Simulation summary

According to r2SCAN+rVV10, Ta<sub>6</sub>VCr<sub>2</sub>Co<sub>3</sub> (Immm) (remark: doubtful) has a volume of 14.5 Å³/atom.
At the PBEsol level, Mg<sub>4</sub>SnGeO<sub>8</sub> (P3m1) shows a volume of 11.6 Å³/atom.
According to B1WC, Ca2CdSO6 (R-3, #148) has a volume of 10.9 Å³/atom.
At the PBEsol level, GeSi<sub>4</sub>C<sub>4</sub>Sn (I-4) shows a volume of 13.1 Å³/atom.
At the MS-PBEl level, SrAgAuAl<sub>3</sub> (P6<sub>3</sub>/mmc) shows a volume of 20.2 Å³/atom.
According to SOGGA, Al<sub>3</sub>BN<sub>4</sub> (P-43m) has a volume of 9.2 Å³/atom.
At the PET-MAD-S 1.6 (machine-learned potential) level, BaPtGe<sub>3</sub> (I4mm) shows a volume of 21.6 Å³/atom. Measurements on it find a volume of 21.31 Å³/atom (293 K, diffraction).
According to Stillinger-Weber (force field), ordered HgS<sub>0.4</sub>Te<sub>0.6</sub> (R3m) has a volume of 29.9 Å³/atom.
At the PET-MAD-S 1.6+D3(BJ) (machine-learned potential) level, Li<sub>2</sub>Ga<sub>2</sub>Se<sub>3</sub>Te (C2) shows a volume of 24.3 Å³/atom.
According to LDA, Co<sub>2</sub>FeSi (Fm-3m) (-2.4% [001] uniaxial strain) has a volume of 10.3 Å³/atom.
According to rVV10, In3AlS6 (Cm) (at 4 GPa) has a volume of 21.5 Å³/atom.
At the HSE06 level, cubic WO<sub>3</sub> shows a volume of 13.5 Å³/atom. In experiments on WO3 (P21/c), the volume is 13.22 Å³/atom (diffraction).